Computed values

According to SCAN, ScZnGaIn [Pmmm] has a density of states within about 0.2 eV of the Fermi level of 0.295 states/eV per atom and a mean Fermi velocity of 8.381 10⁵ m/s.
According to mBEEF, monoclinic ordered K0.5Na0.5TlCl2 [#10] has a formation energy of -1.65 eV/atom.
According to v2-sregTM, 33R-SiC (+1% biaxial strain parallel to (11-20), zero out-of-plane strain) has a calculated smallest direct gap of 3.142 eV. When unstrained SiC (3C, F-43m) is measured, the smallest direct gap is 6.0 eV (298 K).
According to PBEsol, rhombohedral Cs3Ag3As2 [#166] has a bulk modulus of 22 GPa.
At the LAK level, cubic Cu6Si2N [#225] (remark: doubtful) shows a density of states within about 0.2 eV of the Fermi level of 0.404 states/eV per atom.
At the rVV10 level, monoclinic In6TeS5 [#8] shows a bulk modulus of 27 GPa.
According to HSE06, tetragonal Hf3ZrCN3 [#123] has a density of states within about 0.2 eV of the Fermi level of 0.238 states/eV per atom.
At the r2SCAN+rVV10 level, Cd2ZnS2Te [I-4m2] shows a calculated band gap of 1.04 eV.
At the PET-OMat-S (machine-learned potential) level, monoclinic Cu2CoSiSe2Te2 [#5] (remark: not the ground state) shows a bulk modulus of 57 GPa.
At the LDA level, Ba2PtH4 [I4/mmm] shows a mean electron effective mass of 0.50 m_e.
At the RPA@r2SCAN level, NaBZrO4 [I-4] shows a formation energy of -2.79 eV/atom.
At the vdW-DF3-opt1 level, HfAuSn [F-43m] shows a lowest optical phonon at the zone centre (negative if imaginary) of 122.9 cm⁻¹.
According to HSE06, tetragonal B7NP6 [#119] (uniaxially strained by -3.6% along [001]) has a mean transverse strain of 0.752 %.
At the r2SCAN level, orthorhombic HgZn2SSe2 [#44] shows a volume of 23.7 Å³/atom.
According to r2SCAN, trigonal PtNiSi [#156] has a resistivity from phonons at 300 K (in the basal plane) of 10.13 μΩ cm, a resistivity from phonons at 300 K (along c) of 11.57 μΩ cm, an electron-phonon coupling constant λ of 0.240 and an electrons' mean free path at 300 K of 12.52 nm. In experiments on PtNiSi (P-62m), the resistivity is 273 μΩ cm (polycrystal, 300 K, four-probe).
According to r2SCAN, HgSn2ZnTe4 [C2/m] has a lowest optical phonon at the zone centre (negative if imaginary) of 36.27 cm⁻¹.
At the HSE06 level, tetragonal ZrMoAl6 [#123] shows a density of states within about 0.2 eV of the Fermi level of 0.170 states/eV per atom.
According to r2SCAN, tetragonal YMnSi [#129] has a volume of 18.5 Å³/atom.
According to LDA, Mg2YPt2 [I4/mmm] has a density of states within about 0.2 eV of the Fermi level of 0.476 states/eV per atom.
According to PET-OMAD-S+D3(BJ) (machine-learned potential), orthorhombic Al6As5Sb [#21] has an elastic Debye temperature of 346.7 K.
According to PET-OMat-S+D3(BJ) (machine-learned potential), zinc-blende GaSb [F-43m] (-3% biaxial strain in the (110) plane) has an energy relative to the unstrained cell of 17.14 meV/atom and a mean in-plane stress, positive in tension of -3.180 GPa.
At the r2SCAN level, TiO2(B) [C2/m] (+1.5% shear strain between [001] and [010]) shows an energy relative to the unstrained cell of 0.531 meV/atom and a shear stress of 0.954 GPa.
At the r2SCAN level, monoclinic CsRbYInO4 [#10] shows a mean electron effective mass of 0.34 m_e.
According to rVV10, monoclinic ordered Hf0.5Zr0.5Se0.75S0.5Te0.75 [#6] (remark: doubtful: the cell and its end members may not have kept one structure) has an energy of mixing from Hf2Zr2S5Te3 and Hf2Zr2Se5Te3 in the Pm structure of 2.914 meV/atom.